VCuSn2 [P4/mmm]
functional: optB88-vdW
remark: not the ground state; doubtful
ΘD (elastic): 205.5 K

FePtPdNi₅ [P4/mmm, tetragonal]
functional: rSCAN
near-Fermi-level density of states (DOS, window half-width ≈ 0.2 eV): 0.944 states/eV per atom
DOS spin polarization near EF: -66.14 %
maximum local spin moment: 3.286 μB

CoNi3Ge2 [P4mm]
functional: r2SCAN
reflectance at 589 nm: 54.40 %
optical constant n at 589 nm: 3.381
absorption index k at 589 nm: 3.235
optical constant n at 193 nm: 1.408
absorption index k at 193 nm: 2.112

TiNb4Mo5 [P4/mmm]
functional: PET-OMat-S (machine-learned potential)
elastic tensor component C44: 13.30 GPa
Poisson's ratio (Hill): 0.423
longitudinal wave velocity of the polycrystalline aggregate: 5.202 km/s
isotropic aggregate VS: 1.900 km/s
ΘD (elastic): 251.2 K

ZrCuAl [Imma, orthorhombic], -1.5% uniaxial strain along [010]
functional: PBEsol
cell volume per atom: 15.8 Å³/atom

CuAl₂PSe₂ [I4̄m2, tetragonal]
functional: PBEsol
cell volume per atom: 21.0 Å³/atom

MgMnCu₂N [P4/mmm, tetragonal]
functional: r2SCAN
reflectance at 589 nm: 45.30 %
optical constant n at 589 nm: 2.168
absorption index k at 589 nm: 2.412
optical constant n at 193 nm: 1.369
absorption index k at 193 nm: 1.714

Ta₂Re₇ [P3̄m1, trigonal]
functional: PBEsol
elastic tensor component C33: 516.8 GPa
elastic tensor component C44: 136.2 GPa
Poisson's ratio (Hill): 0.321
longitudinal wave velocity of the polycrystalline aggregate: 5.084 km/s
isotropic aggregate VS: 2.611 km/s
ΘD (elastic): 351.2 K

TaFe₂Al [P4/mmm, tetragonal]
functional: WC
formation enthalpy: -0.40 eV per atom

MnCo₂Al₂Ga₂ [P4̄m2, tetragonal]
functional: PET-OMat-S (machine-learned potential)
cell volume per atom: 13.4 Å³/atom

cubic GeTe [Fm-3m], at 4 GPa
functional: HSE06
remark: doubtful: the result may have an error that comes from the set-up or the analysis
cell volume per atom: 25.3 Å³/atom
lab value: GeTe (Fm-3m) at ambient pressure: volume 26.81 Å³/atom (diffraction)

Ta₁₁W [Cmmm, orthorhombic]
functional: PET-OMAD-S (machine-learned potential)
K0: 182 GPa

LaYAsSb [R3m, rhombohedral]
functional: OFR2
cell volume per atom: 28.8 Å³/atom

NaTaF6 [P42/mcm], +6.75% shear strain between [001] and [110]
functional: GLLB-SC
calculated Eg (direct): 9.974 eV

La₂AlLuO₆ [Pm, monoclinic], +2% uniaxial strain along [001], other dimensions held
functional: r2SCAN
effective mass of electrons: 0.54 m_e

MgZnIn₄Se₈ [R3m, rhombohedral]
functional: SOGGA
remark: doubtful: it includes the strain energy of another functional's geometry
formation enthalpy: -0.55 eV per atom

Ag2HgSiSTe3 [Cm]
functional: PET-MAD-S 1.6 (machine-learned potential)
lowest Γ-point phonon frequency excluding acoustic modes (imaginary reported as negative): 14.11 cm-1

Pt₂AuAl [P4/mmm, tetragonal]
functional: PBEsol
elastic tensor component C33: 256.7 GPa
elastic tensor component C44: 66.11 GPa
Poisson's ratio (Hill): 0.374
longitudinal wave velocity of the polycrystalline aggregate: 4.136 km/s
isotropic aggregate VS: 1.853 km/s
ΘD (elastic): 252.1 K

C₄H₁₂Br₄FeN [F4̄3m, cubic]
functional: DD-RSH-CAM
net magnetization: 0.23 Bohr magnetons per atom

Ca₂BiInS₅ [Cmc2₁, orthorhombic], at 6 GPa
functional: PBEsol
effective mass of electrons: 0.27 m_e

ZnTiF6 [Fm-3m], at 12 GPa
functional: AM05
calculated Eg (direct): 4.527 eV

LiTiRhGe [F-43m]
functional: TASK
effective mass of electrons: 0.71 m_e

33R-SiC [R3m], -2.4% biaxial strain in the (10-10) plane
functional: PBEsol
remark: doubtful: the result may have an error that comes from the set-up or the analysis
effective mass of electrons: 0.43 m_e
lab value: unstrained SiC (phase not stated): electron mass 0.6 m_e

MgCd₂Hg₂Te₅ [Imm2, orthorhombic], +4.5% biaxial strain in the (001) plane, other dimensions held
functional: r2SCAN
calculated Eg (direct): 0.393 eV

IrCo₂Cu₂Al [Imm2, orthorhombic], at 3 GPa
functional: v2-sregTM
near-Fermi-level density of states (DOS, window half-width ≈ 0.2 eV): 0.798 states/eV per atom
DOS spin polarization near EF: -34.91 %
maximum local spin moment: 1.487 μB

HfZrSi₂C₄ [P3m1, trigonal], +3% biaxial strain in the (0001) plane
functional: r2SCAN
lowest photon energy hν with α ≥ 10 μm⁻¹: 1.432 eV
reflectance at 589 nm: 27.90 %
optical constant n at 589 nm: 2.912
absorption index k at 589 nm: 0.923
optical constant n at 193 nm: 2.318
absorption index k at 193 nm: 2.398

C₃H₆CrN₂O₆ [P2₁/m, monoclinic]
functional: rVV10
remark: without LO-TO splitting
highest Γ-point phonon frequency: 3486 cm-1

Rb₂PdH₆ [Fm3̄m, cubic], +1% biaxial strain in the (001) plane, other dimensions held
functional: LDA+SOC
remark: doubtful
effective mass of electrons: 0.69 m_e

brookite TiO₂ [Pbca, orthorhombic], +0.75% uniaxial strain along [100]
functional: PET-MAD-S 1.6+D3(BJ) (machine-learned potential)
cell volume per atom: 10.7 Å³/atom
lab value: unstrained TiO2 (Pbca): volume 10.72 Å³/atom (diffraction)

TaSnSi6C4Ge4 [Amm2]
functional: GFN1-xTB (tight binding)
cell volume per atom: 16.0 Å³/atom

Sn₃SSeTe [Cm, monoclinic]
functional: PBEsol
remark: without LO-TO splitting
highest Γ-point phonon frequency: 191 cm-1

Co₆BSn₂ [P6̄2m, hexagonal]
functional: MVS
near-Fermi-level density of states (DOS, window half-width ≈ 0.2 eV): 1.157 states/eV per atom
DOS spin polarization near EF: -82.24 %
maximum local spin moment: 1.475 μB